Computed values

1. 4H-silicon carbide, +3% (0001) biaxial strain: revPBE average volume per atom 11.3 A^3/atom [experimental value: unstrained SiC (R3m): volume = 10.33 Å³/atom (diffraction)]
2. gamma-silicon nitride in Fd3̄m, No. 227: PET-OMat-S (machine-learned potential) Vickers hardness predicted by an empirical model 37.59 GPa, polycrystalline longitudinal sound velocity 12.68 km s⁻¹, aggregate shear-wave velocity V_S 7.942 km s⁻¹, Debye characteristic temperature from elastic data 1279 K [experimental value: Vickers hardness = 35 GPa, longitudinal speed of sound = 12.55 km/s (cubic spinel (gamma), ceramic, Brillouin scattering), transverse speed of sound = 7.84 km/s (cubic spinel (gamma), ceramic, Brillouin scattering); Si3N4 (phase not stated): Debye temperature = 1150 K]
3. monoclinic AlB₅N₃P₃ in C2, No. 5: RPBE+D3 computed min. direct gap 1.881 eV
4. tetragonal SiGe in I4̄m2, No. 119: PBEsol lattice parameter a 4.960 angstrom, c-axis lattice parameter 2.705 angstrom, mass density 5.027 g/cm3, mean nearest-neighbour distance 2.571 angstrom
5. orthorhombic TiCoIr intermetallic in Imma, No. 74: vdW-DF-cx DOS near E_F (about ±0.2 eV) 1.319 states/eV per atom
6. Cd2SeTe in P-4m2: PBE+D3(BJ) computed band gap 0.51 eV
7. L12 PdAu₃: r2SCAN average volume per atom 16.8 A^3/atom
8. orthorhombic GaAlNP in Pmc2₁, No. 26, +0.75% (001) biaxial strain: HSE06@PBE computed min. direct gap 1.094 eV
9. cubic barium titanate, under uniaxial strain of +1% in the [110] direction: GW (G0W0@LDA) computed min. direct gap 3.218 eV [experimental value: unstrained BaTiO3 (Pm-3m): band gap = 3.41 eV (thermal gap from high-temperature equilibrium conductivity (above 600 C), conductivity minimum vs PO2)]
10. trigonal indium aluminum nitride (InAl₂N₃) in P3m1, No. 156, under uniaxial strain of +2% in the [112̄0] direction: PBE lowest optical-branch frequency at the BZ center (negative for an imaginary mode) 106.0 cm^-1
11. hexagonal titanium aluminide in P6̄m2, No. 187, -1% (0001) biaxial strain: EAM (force field) (remark: without LO-TO splitting) maximum zone-center phonon frequency (no LO-TO splitting) 282 cm^-1
12. Hf2TiS3Se3, sheet: PBE electron affinity χ 5.33 eV
13. Pb3Zr2O7 in I4/mmm: SevenNet-l3i5 (machine-learned potential) formation energy per atom -2.13 eV atom⁻¹
14. VMoS4 in P-6m2, on the lattice of TaMoS4: PBE+D3(BJ) DOS near E_F (about ±0.2 eV) 0.262 states/eV per atom, spin polarisation near the Fermi level -52.15 %, maximum spin magnetic moment on a single atom 0.771 μB
15. cubic strontium titanate in Pm3̄m, No. 221, under uniaxial strain of -2% in the [110] direction: PET-MAD-S 1.6 (machine-learned potential) (remark: without LO-TO splitting) maximum zone-center phonon frequency (no LO-TO splitting) 550 cm^-1 [experimental value: unstrained SrTiO3 (cubic perovskite, Pm-3m): highest zone-centre phonon = 546 cm⁻¹ (earlier experimental reports)]
16. trigonal Ge₇Si₉ in P3m1, No. 156: PBEsol (remark: doubtful: the gap is so narrow that the bands may be crossed or inverted) computed min. direct gap 0.295 eV
17. orthorhombic B₃N₂P in Imm2, No. 44, +1.5% shear, axes [001] and [100]: MACE-MPA-0 (machine-learned potential) energy difference ΔE with respect to the unstrained lattice 0.774 meV per atom, shear stress 2.037 GPa
18. orthorhombic AlB₃N₄ in Imm2, No. 44, at p = 4.5 GPa: PBE+D3(BJ) (remark: doubtful) hole effective mass (harmonic mean over directions) 1.168 m0
19. tetragonal B₁₂PbGe in P4/mmm, No. 123: PBEsol computed min. direct gap 0.444 eV
20. cubic Nd₃Mn₄Ga₄ intermetallic in I4̄3m, No. 217: PBE lattice parameter a 7.646 angstrom
21. HgGaSSe in R3m: TPSS (remark: doubtful: it includes the strain energy of another functional's geometry) formation energy per atom -0.12 eV atom⁻¹
22. orthorhombic nickel monosilicide in Pnma, No. 62, at p = 15 GPa: PBE DOS near E_F (about ±0.2 eV) 0.225 states/eV per atom
23. D1a MoNi₄, +1.5% (001) biaxial strain, out-of-plane dimension fixed: PBE DOS near E_F (about ±0.2 eV) 1.089 states/eV per atom, energy difference ΔE with respect to the unstrained lattice 7.033 meV per atom, average in-plane stress (tensile positive) 6.569 GPa
24. rhombohedral TiSi₃O₈ in R3̄m, No. 166: rigid-ion Morse (force field) average volume per atom 18.5 A^3/atom
25. monoclinic tungsten molybdenum silicide (WMoSi₄) in P2, No. 3, +1.6% (010) biaxial strain: PBEsol lattice parameter a 6.692 angstrom, b lattice parameter 4.543 angstrom, c-axis lattice parameter 8.054 angstrom, mass density 7.978 g/cm3, mean nearest-neighbour distance 2.586 angstrom, minimum first-shell coordination distance d_min of Si 2.580 angstrom
26. NbNO in I41md, +1.5% biaxial strain in the (001) plane: AM05 average volume per atom 13.2 A^3/atom [experimental value: unstrained NbNO (P21/c): volume = 10.65 Å³/atom (diffraction)]
27. InGaY2N4 in P-42m, +1.5% biaxial strain in the (100) plane, other dimensions held: PBE0@PBE computed min. direct gap 2.154 eV
28. orthorhombic TaOTe in Pmn2₁, No. 31, at p = 2.5 GPa: r2SCAN DOS near E_F (about ±0.2 eV) 0.577 states/eV per atom
29. rhombohedral indium aluminum gallium oxide (InAlGa₂O₆) in R3, No. 146, under uniaxial strain of +1% in the [11̄00] direction: PBE lattice parameter a 5.163 angstrom, c-axis lattice parameter 13.79 angstrom, mass density 5.940 g/cm3, mean nearest-neighbour distance 1.956 angstrom, minimum first-shell coordination distance d_min of In 2.107 angstrom, maximum first-shell In–neighbour separation r_max 2.303 angstrom
30. monoclinic potassium cobalt fluoride (K₂CoF₅) in C2/m, No. 12: r2SCAN net spin moment 0.00 μB per atom
31. WSSe, 2D slab, +3% in-plane uniaxial strain perpendicular to the shortest lattice vector: PBEsol hole effective mass (harmonic mean over directions) 0.413 m0, energy difference ΔE with respect to the unstrained lattice 10.28 meV per atom, uniaxial stress as force per unit width (positive for tension) 3.664 N/m
32. magnesium aluminate spinel in Fd3̄m, No. 227: PBEsol computed min. direct gap 5.230 eV